Simulation summary

GGA-PBEsol gives V3Si2 (space group P4/mbm) (remark: without LO-TO splitting) a highest-frequency Γ mode without LO–TO splitting of 517 cm⁻¹.
GGA-PBEsol predicts that Rb5CuSbAs (space group R3m) has a CBM effective mass of 0.18 m0.
r²SCAN+rVV10 predicts that WZn (space group P21/m) has an electronic density of states near the Fermi level (within about 0.2 eV) of 0.297 states/eV per atom.
GW (G₀W₀@r²SCAN) predicts that ordered Cd0.75Zn0.25S0.75Te0.25 (space group R3m) has a calculated Eg^dir of 1.848 eV.
GGA-PBEsol predicts that LaNiAs (space group I41md) (remark: without LO-TO splitting) has a highest-frequency Γ mode without LO–TO splitting of 255 cm⁻¹.
BEEF-vdW gives Pb3CaTe4 (space group Cmmm) a volume per atom of 36 A^3/atom.
MS-PBEl gives cubic perovskite RbVF3 a volume per atom of 15 A^3/atom. Experiment gives RbVF3 (Pm-3m) a volume of 14.63 Å³/atom (diffraction).
MACE-MPA-0 (machine-learned potential) gives W5Fe (space group P4/mmm) an E_form of 0.1 eV per atom.
GGA-PBEsol predicts that MnSc2S2Se2 (space group P1) (remark: doubtful) has a reciprocal of the direction-averaged inverse hole effective mass of 1.824 m0.
MACE-MPA-0 (machine-learned potential) gives Cs2NaAsBr2Cl4 (space group I4/mmm) an E_form of -1.5 eV per atom.
GGA-PBEsol gives As3Se2 (space group R-3m) a volume per atom of 21 A^3/atom.
HSE06+D3(BJ) gives Lu2PbI2 (space group R-3m) (-2.25% biaxial strain in the (0001) plane, other dimensions held) (remark: doubtful: the gap is so narrow that the bands may be crossed or inverted) a calculated band gap Eg of 0.0 eV.
GGA-PBEsol gives Y2GaGe (space group Amm2) an electronic density of states near the Fermi level (within about 0.2 eV) of 0.665 states/eV per atom, an avg. Fermi velocity vF of 3.355 10⁵ m/s, a Voigt–Reuss–Hill shear modulus of 57.27 GPa, an aggregate Young's modulus Y (VRH) of 139.2 GPa, a Drude plasma energy ħω_p averaged over directions of 3.280 eV and a direction-averaged resistivity scaling figure of merit (ρ0λ) of 17.62 10⁻¹⁶ Ω m².
GW (G₀W₀@r²SCAN) predicts that SiC (space group Imm2) (+1.6% (100) biaxial strain, out-of-plane dimension fixed) has a calculated band gap Eg of 1.3 eV. When unstrained SiC (hexagonal, P63mc) is measured, the band gap is 2.86 eV (single crystal).
DFT-LDA gives epsilon-InSe (+2.4% strain applied along the [0001] axis) a volume per atom of 28 A^3/atom.
DFT-LDA gives CsGeSbI6 (space group P312) (remark: doubtful: it relaxed to a cell whose proportions differ from the given one's by over 8%) a volume per atom of 44 A^3/atom.
DFT-LDA gives Mg2KGaS4 (space group I-42m) a volume per atom of 22 A^3/atom.
r²SCAN+rVV10 gives AlSiSe (space group R-3m) (on the lattice of AlSiS) an average nearest-neighbor distance ⟨dNN⟩ of 2.369 Å and a ⟨d⟩ from the Se site to its 3 NNs of 2.415 Å.
HSE06 hybrid DFT gives Pb2ScTaO6 (space group P4/mmm) an E_form of -2.4 eV per atom.
PET-MAD-S 1.6 (machine-learned potential) predicts that Sb3AlN3As (space group Pm) has a compression modulus of 44 GPa.
SevenNet-l3i5 (machine-learned potential) gives TiTaC (space group I41md) an E_form of -0.6 eV per atom.
GGA-PBEsol predicts that WCo2GeSi2 (space group P4mm) (remark: without LO-TO splitting) has a highest-frequency Γ mode without LO–TO splitting of 383 cm⁻¹.
AM05 gives cubic Cs2AgBiBr6 (remark: doubtful: it includes the strain energy of another functional's geometry) an E_form of -1.2 eV per atom.
HSE06 hybrid DFT predicts that Cd2ZnSe2Te (space group I-4m2) has a CBM effective mass of 0.11 m0.